DFT results

## LaBiAl2O6 in I-42m, +1.5% uniaxial strain along [100]
DFT-r2SCAN results
conduction-band effective mass: 0.31 m0

## CuSe (copper(II) selenide) in Cmcm, orthorhombic
vdW-DF-C09 results
volume: 19.5 A^3/atom
measured: CuSe (P63/mmc): volume = 19.31 Å³/atom (diffraction)